Computed values

crystal	symmetry	case	theory	remark	result	experimental value
Pd2Sc3	R-3	Hf(Sc) defect (10-fold site), site fraction 1/18	GGA-PBEsol	-	density of states within about 0.4 eV of the Fermi level 1.097 states/eV per atom	-
Rh5Sn	Cmmm	neutral Rh vacancy (site 1 of 3), 36-atom cell	LDA	-	density of states within about 0.4 eV of the Fermi level 1.276 states/eV per atom	-
MoSr2O4	Fmmm	-	GGA-PBEsol	-	density of states within about 0.4 eV of the Fermi level 0.365 states/eV per atom	-
tetragonal spinel V2ZnO4	-	Mg(V) defect, site fraction 1/8	GGA-PBEsol	-	density of states within about 0.4 eV of the Fermi level 0.559 states/eV per atom; spin polarisation near the Fermi level 2.47 %; net spin moment of the cell 1.347 μB; largest spin moment on one atom 1.266 μB	-
V2Mo2S5Te3	P3m1	Bi(Te) defect (site 1 of 3), site fraction 1/9	r²SCAN+rVV10	-	density of states within about 0.4 eV of the Fermi level 0.340 states/eV per atom; spin polarisation near the Fermi level -7.41 %; net spin moment of the cell 5.986 μB; largest spin moment on one atom 1.128 μB	-
Ti2GaC MAX phase	P63/mmc	Si substituting for C, 25% Si	HSE06	-	density of states within about 0.4 eV of the Fermi level 0.363 states/eV per atom	-
IrAl3	P63/mmc	In substituting for Al (3-fold site), 1.85% In	GGA-PBEsol	doubtful: the cells may differ in a second way, such as a distortion that only some of them made, so their differences needn't come from the stated change	density of states within about 0.4 eV of the Fermi level 0.221 states/eV per atom	-
Ni2InTiO6	R3	-	WC	-	density of states within about 0.4 eV of the Fermi level 0.274 states/eV per atom; spin polarisation near the Fermi level 55.94 %; largest spin moment on one atom 1.173 μB	-
Ba6NO3F2	C2/m	V(Ba)^{0} defect (site 2 of 2), 36 atoms/cell	LDA	-	density of states within about 0.4 eV of the Fermi level 0.137 states/eV per atom	-
WTa3	R-3m	V(W)^{0} defect, 32 atoms/cell	r²SCAN+SOC	-	density of states within about 0.4 eV of the Fermi level 1.042 states/eV per atom	-
NiHfP	Pnma	Ni(P)^{0} defect, 24 atoms/cell	HSE06	-	density of states within about 0.4 eV of the Fermi level 0.381 states/eV per atom	-
MoRu3Al2	P4/mmm	Zn substituting for Al, 1 in 8	GGA-PBEsol	-	density of states within about 0.4 eV of the Fermi level 0.681 states/eV per atom	-
RuYP	P-62m	Ni(Ru) defect, site fraction 1/9	r²SCAN	-	density of states within about 0.4 eV of the Fermi level 0.357 states/eV per atom	-
CoNi3	P6_3/mmc	-	r²SCAN+rVV10	-	density of states within about 0.4 eV of the Fermi level 1.207 states/eV per atom; spin polarisation near the Fermi level -77.53 %; largest spin moment on one atom 2.045 μB	CoNi3 (alloy, Fm-3m): ordered moment = 1.9 μB (for Co, neutron diffuse scattering)
AlB2-type TiB2	-	Pb(Ti) defect, site fraction 1/8	WC	-	density of states within about 0.4 eV of the Fermi level 0.234 states/eV per atom	-
Pt6AgSn	P4/mmm	Mg substituting for Ag, 1 in 4	LDA	-	density of states within about 0.4 eV of the Fermi level 0.826 states/eV per atom	-
Ba8Sb5Te	I-4	V(Ba)^{0} defect (site 1 of 2), 28 atoms/cell	r²SCAN	-	density of states within about 0.4 eV of the Fermi level 0.849 states/eV per atom	-
PtFe4Hf	F-43m	Ta(Hf) defect, site fraction 1/4	GGA-PBEsol	-	density of states within about 0.4 eV of the Fermi level 0.968 states/eV per atom; spin polarisation near the Fermi level -19.81 %; net spin moment of the cell 29.99 μB; largest spin moment on one atom 1.972 μB	-
Al12W	Im-3	Pb(Al) defect, site fraction 1/24	r²SCAN	-	density of states within about 0.4 eV of the Fermi level 0.297 states/eV per atom	-
Mg2TiSn	P4/mmm	Cd substituting for Mg, 1 in 16	r²SCAN	-	density of states within about 0.4 eV of the Fermi level 0.582 states/eV per atom	-
Ni2HfSi2	I4/mmm	Li(Si) defect, 25% Li-doped	GGA-PBEsol	-	density of states within about 0.4 eV of the Fermi level 0.635 states/eV per atom	-
A15 IrNb3	-	-	v2-sregTM	-	density of states within about 0.4 eV of the Fermi level 0.746 states/eV per atom	-
Sn4Cu3PdSr2	C222	Zr(Sr) defect, site fraction 1/6	r²SCAN	-	density of states within about 0.4 eV of the Fermi level 0.415 states/eV per atom	-
PdHfSb	P-62m	-	WC	-	density of states within about 0.4 eV of the Fermi level 0.621 states/eV per atom	-
AuScBa	P4/nmm	Hf(Sc) defect, site fraction 1/8	r²SCAN	-	density of states within about 0.4 eV of the Fermi level 1.219 states/eV per atom	-
ZrNbPd12Sb2	I4/mmm	-	HSE06	-	density of states within about 0.4 eV of the Fermi level 0.357 states/eV per atom; energy of mixing from ZrPd6Sb and NbPd6Sb in the P4/mmm structure -1.582 meV/atom	-
Sn2Co	I4/mcm	Sb(Sn) defect, site fraction 1/16	GGA-PBEsol	-	density of states within about 0.4 eV of the Fermi level 0.537 states/eV per atom	-
In2La6C	Fm-3m	Cd(In) defect, site fraction 1/8	vdW-DF2	-	density of states within about 0.4 eV of the Fermi level 1.131 states/eV per atom	-
BiPd12Y2Sb	I4/mmm	-	r²SCAN	-	density of states within about 0.4 eV of the Fermi level 0.423 states/eV per atom; energy of mixing from YPd6Sb and YPd6Bi in the P4/mmm structure 0.044 meV/atom	-
CoRh2W	Ama2	-	r²SCAN	-	density of states within about 0.4 eV of the Fermi level 0.568 states/eV per atom; spin polarisation near the Fermi level -6.66 %; largest spin moment on one atom 1.400 μB	-
Ti4P3	I-43d	Se substituting for P, 1 in 12	N12-SX	-	density of states within about 0.4 eV of the Fermi level 0.498 states/eV per atom	-
Zn2Co6C	P4/mmm	-	r²SCAN	-	density of states within about 0.4 eV of the Fermi level 0.835 states/eV per atom; spin polarisation near the Fermi level -51.77 %; largest spin moment on one atom 1.881 μB	-